GeSi2O6 in C2, +3% isotropic strain within the (001) plane by PBEsol => average volume per atom 14 Å3/atom
YVAs2 in P4/mmm, -1.5% isotropic strain within the (001) plane by MACE-MPA-0 (machine-learned potential) => average volume per atom 20 Å3/atom
ordered Ge0.625Si0.375 in Pmm2, -0.75% uniaxial strain parallel to [100] by MACE-MPA-0 (machine-learned potential) => average volume per atom 22 Å3/atom
Li2ZrMoO4 in P-6m2, -3% isotropic strain within the (0001) plane by PBEsol => average volume per atom 9 Å3/atom
W3MoS8 in P-6m2 by PBE+D3(BJ) => average volume per atom 17 Å3/atom
gamma-pentaniobium trisilicide, pressure: 2 GPa by PBE => average volume per atom 16 Å3/atom; vs expt.: Nb5Si3 (I4/mcm) at ambient pressure: volume = 16.03 Å³/atom (diffraction)
SrPbTi2O6 in P4/mmm, -1% uniaxial strain parallel to [001] by PBE => average volume per atom 12 Å3/atom
PbGeCTe in R3m by rev-vdW-DF2 => average volume per atom 22 Å3/atom
ScVMo2 in P2/m, -1.5% biaxial strain in the (010) plane by PET-MAD-S 1.6 (machine-learned potential) => average volume per atom 16 Å3/atom
Zr2Mo2C3Si in P63mc by PBEsol => average volume per atom 13 Å3/atom
WMoSe2Te2 in P3m1, -0.8% uniaxial strain parallel to [1-100] by rev-vdW-DF2 => average volume per atom 23 Å3/atom
GeTiSe4 in Cmmm by SevenNet-0 (machine-learned potential) => average volume per atom 24 Å3/atom